First-principles data

Crystal & Symmetry & Case & Functional & Remark & Calculated band gap [eV] & experiment \\
\hline
Mo2S3Se & P21/m & sheet, 1 layer & HSE06@PBE & - & 2.28 & Mo2S3Se (alloy, P63/mmc): optical gap = 1.79 eV (1 layer, photoluminescence) \\
Li₄H₈O₄I₂BrCl & Pm & - & HSE06@PBE & - & 5.22 & - \\
TaNi3 & Pmmn & (100) surface, 8.4 Å film & vdW-DF-cx & - & 0.00 & - \\
InAl2As3 & P3m1 & - & HSE06@PBE & - & 1.34 & - \\
PtPd & I4₁/amd & (110) facet, 9.8 Å thick film & rev-vdW-DF2 & - & 0.00 & - \\
In₃AlAs₂Sb₂ & Cm & - & LAK & - & 0.00 & - \\
Y₂Se₃ (diyttrium triselenide) & R3̄m & atomically thin sheet, N = 2 layers & HSE03 & - & 2.38 & - \\
Ti2Mo2CN & I-4m2 & (100) surface, 6.3 Å film & DFT-LDA & - & 0.00 & - \\
Sn₂GeSiO₈ & P1̄ & - & HSE06@PBE & - & 3.40 & - \\
SiGe₂N₄ & I4̄2d & - & HSE06@PBE & - & 3.79 & - \\
Mo₃SeS₅ & - & atomically thin sheet & GGA-PBEsol & - & 1.75 & - \\
Pb₂CGe & R3m & (112̄0) facet, 4.0 Å thick film & r²SCAN+SOC & - & 0.50 & - \\
corundum-type diindium trioxide & - & (0001) facet, 7.3 Å thick film & GGA-PBEsol & - & 1.63 & bulk In2O3 (corundum type, R-3c): band gap = 3.0 eV (approximate) \\
Ge₂N₂O & Cmc2₁ & (110) facet, 19.7 Å thick film & r²SCAN & - & 2.56 & - \\
IrGe & - & thin film exposing the (001) face, t ≈ 9 Å, outermost Ge atoms replaced with Ga & GGA-PBEsol & - & 0.00 & - \\
ZnSnO₃ (zinc tin trioxide) & C2/m & - & HSE06@PBE & - & 2.36 & ZnSnO3 (R-3): band gap = 3.7 eV (powder, optical absorption) \\
α-aluminum(III) oxide & - & (0001) facet, 10.8 Å thick film & r²SCAN & - & 5.66 & bulk Al2O3 (hR10, R-3c): band gap = 8.7 eV (ceramic, >99% purity) \\
Cd₂AsBr & R3m & atomically thin sheet, N = 4 layers & DFT-LDA & - & 0.00 & - \\
2H-tungsten(IV) sulfide & P6₃/mmc & atomically thin sheet, N = 3 layers & GGA-PBE & - & 1.25 & WS2 (bilayer, P63/mmc): optical gap = 1.73 eV (few layers, 2 layers, 300 K, photoluminescence) \\
KCrS₂ (potassium chromium disulfide) & R3̄m & (112̄0) facet, 7.2 Å thick film & GGA-PBEsol & doubtful: the gap is so narrow that the bands may be crossed or inverted & 0.06 & - \\
beta-indium(II) selenide & P6₃/mmc & - & PBE0@PBE & - & 1.65 & band gap = 1.34 eV (as the energy of the lowest free exciton, at 17 K, by optical absorption, on a single crystal) \\
In5GaSe6 & Cm & - & r²SCAN+D3(BJ) & - & 0.84 & - \\
Fe2Co6PdPtNi6 & I4mm & - & GGA-PBE & - & 0.00 & - \\
CuAu-ordered GaAlAs₂ & P4̄m2 & - & HSE06+D4 & - & 1.85 & - \\
MgZr2O5 & Cmcm & (001) surface, 15.6 Å film & HSE06@PBE & - & 5.35 & - \\
In₃PSb₂ & Imm2 & (010) facet, 20.1 Å thick film & GGA-PBEsol & - & 0.19 & - \\
ZrSiC₂ & R3m & (112̄0) facet, 9.9 Å thick film & GGA-PBE & - & 0.74 & - \\
TiNbRu2 & Fm-3m & (110) surface, 6.6 Å film & GGA-PBEsol & - & 0.00 & - \\
Si (elemental silicon) & - & (111) facet, 15.8 Å thick hydrogen-passivated film & GGA-PBEsol & - & 0.82 & bulk Si (cubic, Fd-3m): band gap = 1.12 eV (298 K) \\
Ni₂Cu₅ & C2/m & (100) facet, 12.4 Å thick film & r²SCAN+rVV10 & - & 0.00 & - \\
TaNbO₅ & Cm & (010) facet, 3.9 Å thick film & PBE0@PBE & - & 5.37 & - \\
gamma-molybdenum monocarbide & P6̄m2 & (112̄0) facet, 8.7 Å thick film & GGA-PBEsol & - & 0.00 & bulk MoC (phase not stated): band gap = 0 eV (a metal, no gap) \\